Calculated properties

YZrMnAl3 (P63mc) / r2SCAN meta-GGA / bulk modulus 93 GPa
BaLa3Ga4(001) surface (No. 59) / r2SCAN+rVV10 / surface energy 0.32 J/m2
Cs3LiAgCuTeS2 (P21/m), (10-2) surface / r2SCAN+rVV10 (remark: about 0.9 eV less on a face of like energy; a learned potential puts a cut that couldn't be used 0.07 J/m² lower; the crystal distorts in a learned potential) / semilocal ionisation energy 2.04 eV / semilocal electron affinity 0.88 eV
Hf2BN (No. 63) / r2SCAN meta-GGA / elongation of the equilibrium shape 1.01 / flatness of the equilibrium shape 1.18 / share of the equilibrium shape on its main form of face 53 % / mean surface energy of the equilibrium shape 2.04 J/m² / formation energy of a 5 nm particle -1.128 eV per atom / sphericity of the equilibrium shape 0.87
Y2Co3GaO8 (P-1) / r2SCAN meta-GGA / density 5.37 g/cm³ / energy above competing phases 99 meV/atom / cohesive energy 5.70 eV/atom
Zr2Be2Cl (P63/mmc) / r2SCAN meta-GGA / density 4.97 g/cm³ / cohesive energy 4.74 eV/atom / states at Fermi level 0.393 per eV per atom
La2Pt6Si (No. 99) / DFT-LDA / bulk modulus 176 GPa
Zr18SnC17 (P-31m) / r2SCAN meta-GGA / density 6.65 g/cm³ / cohesive energy 7.39 eV/atom / states at Fermi level 0.167 per eV per atom
ordered PtGe0.5Si0.5 (No. 26) / r2SCAN meta-GGA / density 12.92 g/cm³ / energy above competing phases 10 meV/atom / cohesive energy 5.56 eV/atom / states at Fermi level 0.23 per eV per atom
Fe2CoB (No. 62) / r2SCAN meta-GGA / shear modulus 88 GPa / Young's modulus 231 GPa
PbZnO2 (P3121) / r2SCAN meta-GGA / density 7.89 g/cm³ / energy above competing phases 166 meV/atom / cohesive energy 3.77 eV/atom
Bi23MoAs8Te24 (No. 8) / r2SCAN+rVV10 / energy above competing phases 103 meV/atom / states at Fermi level 0.00 per eV per atom
ScNi3 (R-3m), (01-18) surface / r2SCAN meta-GGA / surface energy 2.15 J/m2
Ti2Re (No. 164) / r2SCAN meta-GGA / shear modulus 75 GPa / Young's modulus 199 GPa
FeGa3 (No. 136) / r2SCAN meta-GGA / density 7.08 g/cm³ / energy above competing phases -18 meV/atom / cohesive energy 3.40 eV/atom
Ni2GeAs(11-22) surface (No. 187), nonmagnetic calculation / DFT-LDA (remark: perhaps lowered by a distortion) / surface energy 1.38 J/m2
Tl2GeO3 (No. 4), nonmagnetic calculation / HSE06 hybrid DFT / energy of formation -1.18 eV/atom
ordered Ge0.25Si0.75C (No. 31) / r2SCAN+rVV10 / bulk modulus 221 GPa
Co2VIn (No. 225), elements: metals / r2SCAN meta-GGA / energy of the cheapest swap of two unlike atoms 0.36 eV
Zn3WN4 (Pmn21) / HSE06 hybrid DFT / theoretical band gap 3.85 eV; vs measured: band gap = 4.0 eV (powder, diffuse reflectance)
CsBaLa32As30 (P422), (110) surface / r2SCAN meta-GGA (remark: perhaps lowered by a distortion) / surface energy 0.73 J/m2
Ba3CeIr2O9 (No. 194) / r2SCAN meta-GGA / energy of formation -2.41 eV/atom
CdAl2SiP4 (No. 82) / r2SCAN+rVV10 / energy of formation -0.47 eV/atom
Ag14As(001) surface (No. 12), slab: large / r2SCAN meta-GGA / adsorption energy of Cl by r2SCAN -0.59 eV / adsorption energy of CH3 by r2SCAN 0.81 eV / adsorption energy of Cl less that of CH3 by r2SCAN -1.41 eV
LuCuO3 (No. 62) / r2SCAN+U+rVV10 / shear modulus 73 GPa / Young's modulus 190 GPa
BaPb3O4 (No. 190) / HSE06 hybrid DFT / theoretical least direct gap 2.87 eV
Fe3Co5NiGaSi2 (Pmn21) / r2SCAN meta-GGA / largest atomic moment 3.11 μB / magnetisation 1.50 T / size of the spin polarisation at Fermi level 25 % / lead of parallel spins over the best other order 9 meV per magnetic atom
LuAu3O6 (No. 152) / r2SCAN meta-GGA / net moment 0.00 μB/atom
MnNb35N18 (P1), dilute Mn solute / r2SCAN meta-GGA / heat of solution of the dopant 0.92 eV / heat of solution of the dopant at saturation 0.92 eV / change of volume by one atom of the dopant -2.3 Å³ / binding energy of the dopant with a vacancy 0.66 eV
Sc3As2Se (No. 71) / GGA-PBEsol / energy of formation -1.56 eV/atom
RbHf2Zr2N5 (No. 160) / r2SCAN meta-GGA / density 8.57 g/cm³ / energy above competing phases 10 meV/atom / cohesive energy 6.58 eV/atom / states at Fermi level 0.05 per eV per atom
Al2BiSb (No. 122), Al-site Be (BeAl) / the study of a defect (r2SCAN+rVV10, against HSE06's band edges) / defect's formation energy in mid-gap, under the growth that favours it 0.48 eV